Calculated properties

Crystal	Symmetry	System	Functional	Remark	Result	lab value
WTiCrC$_3$	No. 156	-	r²SCAN-L	-	magnetic moment 0.10 μB/atom	-
CaZnAsH	No. 166	-	r2SCAN	-	m$_e$* 0.47 mₑ	-
silicon diselenide	No. 182	-	MACE-MPA-0 (machine-learned potential)	-	mean atomic volume 35.1 Å³/atom	SiSe2 (Ibam): volume = 28.28 Å³/atom (diffraction)
BaAg$_2$GeSe$_4$	No. 121	-	r2SCAN	-	formation enthalpy -0.85 eV per atom	-
Sr$_2$CaRuO$_6$	No. 87	-	HSE12s	doubtful	calculated bandgap 0.89 eV	-
C$_{12}$H$_6$N$_2$O$_2$S	No. 14	at 4 GPa	r²SCAN+D4	-	orientationally averaged effective hole mass (harmonic average) 1.836 mₑ	-
La$_4$Al$_3$InO$_{12}$	No. 2	-	MACE-MPA-0 (machine-learned potential)	-	frequency of the lowest Γ-point optical mode (negative values denote imaginary frequencies) 60.64 cm^-1	-
Hf$_4$AlC$_2$Se	No. 187	-0.75% biaxial strain in the (0001) plane	r2SCAN	-	lattice constant a 3.319 Å; cell parameter along the c axis 13.39 Å; mass per unit volume 10.96 g/cm^3; average nearest-neighbor distance 2.418 Å; smallest first-neighbour distance of selenium 2.735 Å; distance from selenium to the furthest atom in its first coordination sphere 2.735 Å	-
Li$_2$HCl	No. 166	-	WC	-	mean atomic volume 13.0 Å³/atom	-
Ta2VS6	P-31m	-	rev-vdW-DF2	-	density of states N(E) averaged over approximately E$_F$ ± 0.2 eV 0.512 states/eV per atom; spin polarisation in the vicinity of the Fermi level 25.63 %; maximum local spin moment 1.123 μ_B	-
eta-phase (Nb$_3$Ni$_2$Si)	-	-	PBE	-	mean atomic volume 14.7 Å³/atom	-
L12 Fe$_3$Pt	-	+1.5% uniaxial strain along [110]	optB88-vdW	doubtful: the cells may differ in a second way, such as a distortion that only some of them made, so their differences needn't come from the stated change	density of states N(E) averaged over approximately E$_F$ ± 0.2 eV 1.088 states/eV per atom	-
TiNiB	P-3m1	-	MACE-MPA-0 (machine-learned potential)	-	formation enthalpy -0.49 eV per atom	-
Zr$_3$CuN	No. 63	-	PBEsol	-	density of states N(E) averaged over approximately E$_F$ ± 0.2 eV 0.685 states/eV per atom; G$_{Hill}$ 74.28 GPa; Hill-averaged Young's modulus 192.2 GPa; ν$_{VRH}$ 0.294; aggregate compressional wave velocity V$_P$ 5.927 km s⁻¹; shear sound speed (polycrystalline) 3.203 km s⁻¹	-
Sc$_6$SnGeS$_4$	No. 12	+2% uniaxial strain along [010]	PBEsol	-	density of states N(E) averaged over approximately E$_F$ ± 0.4 eV 0.556 states/eV per atom; strain energy 1.527 meV per atom; uniaxial stress (tension positive) 1.498 GPa	-
AlBN$_2$	No. 156	-	PET-MAD-S 1.6 (machine-learned potential)	-	formation enthalpy -1.11 eV per atom	-